DFT results

compound  symmetry  case  method  remark  result  expt.
AlGa2In2Sb5  C222, No. 21  -  PET-OMAD-S (machine-learned potential)  -  v_L (polycrystal) 3.731 km s⁻¹; polycrystalline shear wave velocity 2.075 km s⁻¹; Debye characteristic temperature from elastic data 219.0 K  -
CaYPS  P4/mmm  -  TPSS  -  V/N 23.0 Å^3/atom  -
Al3Cu  R-3m, No. 166  biaxial ε_∥ = +1%, (11-20) plane  PBE  -  density of states within about 0.2 eV of the Fermi energy 0.356 states/eV per atom; strain energy 0.999 meV per atom  -
N7NbTi4Zr2  R-3m, No. 166  biaxial ε_∥ = +1%, (0001) plane  PBE  -  density of states within about 0.4 eV of the Fermi energy 0.414 states/eV per atom; strain energy 2.890 meV per atom; average in-plane stress (tensile positive) 4.484 GPa  -
Si-III  -  -  RPBE  -  V/N 18.8 Å^3/atom  volume = 18.26 Å³/atom (diffraction)
Ag2LiPb  Fm-3m, No. 225  -  PBE  -  minimum optical phonon frequency ω_min at the Γ point (imaginary modes negative) 72.77 cm-1  -
S5Se3Sn4  Pm, No. 6  ordered, space group Pm, 33% unlike pairs  LDA  doubtful: it includes the strain energy of another functional's geometry  formation energy -0.44 eV/atom  -
MoNP3W  Cm, No. 8  -  TPSS  -  density of states within about 0.2 eV of the Fermi energy 0.179 states/eV per atom  -
Y2ScAlN4  R3m  R3m order with 10% unlike pairs  rev-vdW-DF2  doubtful: it includes the strain energy of another functional's geometry  energy difference ΔE with respect to the R3m arrangement having 20% dissimilar-atom pairs 11.29 meV per atom  -
cubic CTi  -  -  rSCAN  -  formation energy -1.03 eV/atom  formation enthalpy = -184.1 kJ/mol (298.15 K, oxygen bomb calorimetry)
CdHgS2  P3m1, No. 156  -  PBEsol  -  minimum optical phonon frequency ω_min at the Γ point (imaginary modes negative) 32.60 cm-1  -
Fe5P4Ti3  Pm, No. 6  -  PBE  -  lattice parameter a 5.925 Å; b-axis lattice constant 3.579 Å; c-axis lattice parameter 6.701 Å; β (conventional cell) 90.80 degrees  -
NbO5V  Cm, No. 8  (001)-plane biaxial strain: +3%, cell clamped out of plane  rev-vdW-DF2  -  calculated lowest direct band-gap energy E_dir 1.767 eV  -
SeSn4Te3  P4/mmm, No. 123  (001)-plane biaxial strain: -4.5%, cell clamped out of plane  PBEsol  -  minimum optical phonon frequency ω_min at the Γ point (imaginary modes negative) 20.86 cm-1  -
Sn2Si5Ge7  Imm2  Imm2 order with 29% unlike pairs  PBEsol  -  K_0 70 GPa  -
Hf2KLaO6  P4/mmm, No. 123  -  LDA  doubtful  direction-averaged hole mass m_h (harmonic mean) 1.545 m_0  -